compound & symmetry & case & experimental value & theory & result \\
\hline
ThOS (thorium oxysulfide) & P4/nmm, No. 129 & - & optical gap = 2.22 eV (at an unstated temperature, by optical absorption, on a single crystal) & PBE0 & computed minimum direct band gap 2.637 eV \\
Mn2PAs & Pmn21 & +3% biaxial strain in the (001) plane & - & DFT (PBEsol) & spin polarization near the Fermi level -36.92 %; maximum spin magnetic moment on a single atom 1.700 Bohr magnetons; strain energy 18.45 meV/atom; average in-plane normal stress (+ tensile, − compressive) 7.320 GPa \\
YFe$_2$ZnP$_3$ & Cmcm, No. 63 & - & - & DFT (PBE) & a-axis length 3.914 Å; lattice constant b 6.736 Å; length of lattice vector c 18.49 Å \\
TiNbNi$_4$ & F$\bar{4}$3m, No. 216 & - & - & MACE-MPA-0 (machine-learned potential) & E$_f$ -0.2 eV/atom \\